1. ordered BeS0.5Te0.5 (I-42d), N replacing S, 1 in 8: r2SCAN theoretical largest eigenvalue gap in the neighborhood of the Fermi level 2.430 eV, theoretical gap between the highest occupied and lowest unoccupied levels 0.000 eV
2. gahnite (Al2ZnO4): DD-RSH-CAM theoretical largest eigenvalue gap in the neighborhood of the Fermi level 8.079 eV, theoretical gap between the highest occupied and lowest unoccupied levels 8.079 eV
3. TiBaN2 (P4/nmm): HISS theoretical largest eigenvalue gap in the neighborhood of the Fermi level 2.322 eV, theoretical gap between the highest occupied and lowest unoccupied levels 2.322 eV
4. tetragonal perovskite TiBaO3, S replacing O (next to 1 Ti), 16.7% S: WC (remark: doubtful: the cell's symmetry or starting geometry may have kept it from a lower structure) theoretical largest eigenvalue gap in the neighborhood of the Fermi level 0.352 eV, theoretical gap between the highest occupied and lowest unoccupied levels 0.352 eV; vs experiment: TiBaO3 (P4mm): band gap 3.3 eV (n-type)
5. chalcopyrite SnCdP2 (I-42d), Se replacing P, 1 in 16: r2SCAN theoretical largest eigenvalue gap in the neighborhood of the Fermi level 0.617 eV, theoretical gap between the highest occupied and lowest unoccupied levels 0.000 eV; vs experiment: undoped SnCdP2 (I-42d): band gap 1.17 eV
6. AgScBa2O4 (P4/mmm): r2SCAN theoretical largest eigenvalue gap in the neighborhood of the Fermi level 2.307 eV, theoretical gap between the highest occupied and lowest unoccupied levels 2.307 eV
7. AgYCa2Se4 (P2/m), P replacing Se (next to 2 Ag, 3 Ca and 1 Y), 1 in 16: HSE06 theoretical largest eigenvalue gap in the neighborhood of the Fermi level 0.906 eV, theoretical gap between the highest occupied and lowest unoccupied levels 0.124 eV, cell spin magnetic moment 1 μ_B, largest local spin magnetic moment μ_spin 0.314 μ_B
8. CsMg2Cd2As3 (Pmmm), Hg substituting for Cd, 1 in 8: M11 theoretical largest eigenvalue gap in the neighborhood of the Fermi level 5.283 eV, theoretical gap between the highest occupied and lowest unoccupied levels 5.283 eV